{"formula": "PbZnAg2S4", "sg": "I-4, tetragonal", "case": "-1.5% biaxial strain in (001), no Poisson relaxation", "xc": "PBEsol", "remark": "without LO-TO splitting", "highest Γ-point phonon frequency [cm⁻¹]": 309}
{"formula": "EuC2", "sg": "I4/mmm", "xc": "HISS", "highest spin magnetic moment among all atomic sites [μ_B]": 6.828}
{"formula": "LuBaO6Br", "sg": "P312, trigonal", "xc": "r2SCAN", "density [g/cm³]": 5.745, "average distance from each atom to its closest neighbor [Å]": 1.942, "lattice parameter along the a axis [Å]": 5.422, "unit-cell edge length c [Å]": 5.542, "mean Br-site bond distance (CN = 6) [Å]": 1.798}
{"formula": "SnPb3CGe3", "sg": "P3m1", "xc": "AM05", "remark": "doubtful: it includes the strain energy of another functional's geometry", "formation energy per atom [eV atom⁻¹]": 0.67}
{"formula": "Pb2CsF5", "sg": "I4/mmm, tetragonal", "case": "-0.8% [100] uniaxial strain", "xc": "r2SCAN+rVV10+SOC", "volume per atom [Å3/atom]": 18.5}
{"formula": "TlRb2Gd3S6", "sg": "C2/m, monoclinic", "xc": "PBEsol+U+SOC", "computed bandgap energy [eV]": 1.91}
{"formula": "Sn3Ni2", "sg": "P-3m1, trigonal", "case": "keeping the Ni2In3 lattice", "xc": "r2SCAN", "lowest zone-center optical phonon frequency (negative if imaginary) [cm⁻¹]": 55.54, "ρ_ph(300 K) in the ab plane [uOhm cm]": 42.72, "e-ph resistivity at 300 K (I ∥ c) [uOhm cm]": 34.40, "electron-phonon interaction constant lambda": 0.976, "conduction-electron mean free path at 300 K [nm]": 3.040}
{"formula": "LuYLa2O6", "sg": "P-6m2, hexagonal", "xc": "PBEsol", "K_0 [GPa]": 108}
{"formula": "Sn3NiBa", "sg": "I4mm, tetragonal", "xc": "PBEsol", "volume per atom [Å3/atom]": 24.8}
{"formula": "CuNaAsO4", "sg": "I-4, tetragonal", "xc": "MACE-MPA-0 (machine-learned potential)", "c44 [GPa]": 14.60, "Hill-averaged Poisson ratio": 0.334, "longitudinal sound speed in the polycrystalline material [km/s]": 4.122, "transverse elastic wave velocity in the polycrystal [km/s]": 2.058, "Debye temperature from elastic constants [K]": 280.5}
{"formula": "In3Al2Sb5", "sg": "R3m", "xc": "PET-OMat-S (machine-learned potential)", "volume per atom [Å3/atom]": 33.9}
{"formula": "K2SnNbO6", "sg": "Fm-3m", "xc": "MS0", "electronic DOS in a window of about ±0.2 eV centered on the Fermi energy [states/eV per atom]": 0.506}
{"formula": "Pd5Mn", "sg": "P4/mmm, tetragonal", "xc": "PBEsol", "remark": "not the ground state; without LO-TO splitting", "highest Γ-point phonon frequency [cm⁻¹]": 256}
{"formula": "SnHf2SSe5", "sg": "P3m1, trigonal", "case": "+2.4% strain along [11-20], no Poisson relaxation", "xc": "rVV10", "computed bandgap energy [eV]": 0.35}
{"formula": "Cu3Ba2S5", "sg": "Cmmm, orthorhombic", "case": "+3% biaxial strain in (001), no Poisson relaxation", "xc": "PBEsol+DMFT", "largest local d moment surviving at long times in the paramagnet [μ_B]": 0.029, "largest instantaneous d-shell moment m_inst [μ_B]": 0.478, "mass enhancement factor": 1.006}
{"formula": "GaCsH2", "sg": "Cmcm, orthorhombic", "xc": "PBEsol", "remark": "doubtful", "relative permittivity ε_r (electronic contribution, averaged over directions)": 6.920, "mean long-wavelength refractive index": 2.631}
{"formula": "1T-PtS2", "sg": "P-3m1", "measured": "PtS2 (P-3m1): highest zone-centre phonon 343 cm⁻¹ (film, Raman)", "xc": "HSE06+D3", "remark": "without LO-TO splitting", "highest Γ-point phonon frequency [cm⁻¹]": 353}
{"formula": "Al3RhMg2", "sg": "R-3m, rhombohedral", "xc": "M06-SX", "computed bandgap energy [eV]": 0.00}
{"formula": "Ni2RuMgC", "sg": "P4/mmm, tetragonal", "xc": "PET-OMat-S (machine-learned potential)", "formation energy per atom [eV atom⁻¹]": -0.14}
{"formula": "MgNb2O6", "sg": "C2/m", "measured": "MgNb2O6 (Pbcn): volume 11.31 Å³/atom (diffraction)", "xc": "MACE-MPA-0 (machine-learned potential)", "remark": "doubtful: the cells may differ in a second way, such as a distortion that only some of them made, so their differences needn't come from the stated change", "volume per atom [Å3/atom]": 13.0}
{"formula": "ZnCo2Nb", "sg": "Fm-3m, cubic", "case": "(001) plane strained biaxially by -1.2%", "xc": "PET-OMat-S (machine-learned potential)", "volume per atom [Å3/atom]": 13.0}
{"formula": "ZnSnTe2", "sg": "P3m1, trigonal", "xc": "r2SCAN+rVV10", "volume per atom [Å3/atom]": 33.2}
{"formula": "NbLa2KO6", "sg": "C2/m, monoclinic", "case": "(010) plane strained biaxially by -1.5%", "xc": "PET-OMat-S (machine-learned potential)", "volume per atom [Å3/atom]": 15.8}
{"formula": "Co4Zr3Ge4", "sg": "Immm, orthorhombic", "case": "(001) plane strained biaxially by -2.4%", "xc": "HSE06", "electronic DOS in a window of about ±0.4 eV centered on the Fermi energy [states/eV per atom]": 0.374, "ΔE vs. the undeformed cell [meV/atom]": 20.92, "average in-plane stress (tensile positive) [GPa]": -9.978}
{"formula": "ordered Pd3Te0.5Se1.5", "sg": "R3, rhombohedral", "xc": "PET-OMat-S (machine-learned potential)", "G_VRH [GPa]": 26.48, "isotropic Young's modulus in the Voigt–Reuss–Hill (VRH) scheme [GPa]": 72.02, "maximum phonon frequency at Γ (simulation cell) [cm⁻¹]": 198.9, "ΔH_mix relative to Pd3Te2 (R32) and Pd3Se2 (R32) [meV/atom]": 1.830, "Hill-averaged Poisson ratio": 0.360, "longitudinal sound speed in the polycrystalline material [km/s]": 3.812}
{"formula": "Co3RuY2", "sg": "R-3m, rhombohedral", "xc": "PBEsol+SOC", "magnetic moment per atom [μ_B/atom]": 0.47}
{"formula": "ZrMg6Te8", "sg": "Fm-3m, cubic", "xc": "evGW@r2SCAN", "computed lowest direct band-gap energy E_dir [eV]": 1.332}
{"formula": "Pd2ZrO6", "sg": "P-31m, trigonal", "case": "+1% [1-100] uniaxial strain", "xc": "r2SCAN", "remark": "without LO-TO splitting", "highest Γ-point phonon frequency [cm⁻¹]": 725}
{"formula": "Ni2MoVZr2Hf2", "sg": "I4mm, tetragonal", "xc": "r2SCAN", "electronic DOS in a window of about ±0.4 eV centered on the Fermi energy [states/eV per atom]": 0.818, "spin polarization near the Fermi level [%]": -13.34, "maximum phonon frequency at Γ (simulation cell) [cm⁻¹]": 222.3, "highest spin magnetic moment among all atomic sites [μ_B]": 2.318, "ΔH_mix relative to HfZrMoNi (P4mm) and HfZrVNi (P4mm) [meV/atom]": -18.53}
{"formula": "GaAu3Ba", "sg": "I4mm, tetragonal", "xc": "PBEsol", "lowest zone-center optical phonon frequency (negative if imaginary) [cm⁻¹]": 15.27}
{"formula": "ordered Ga0.4Al0.6As", "sg": "C2, monoclinic", "xc": "r2SCAN", "G_VRH [GPa]": 45.97, "isotropic Young's modulus in the Voigt–Reuss–Hill (VRH) scheme [GPa]": 114.5, "Hill-averaged Poisson ratio": 0.246, "theoretical Vickers hardness (H_v, empirical model) [GPa]": 6.941, "longitudinal sound speed in the polycrystalline material [km/s]": 5.612}
{"formula": "KInSi2O6", "sg": "C2/c", "xc": "HSE06", "formation energy per atom [eV atom⁻¹]": -2.47}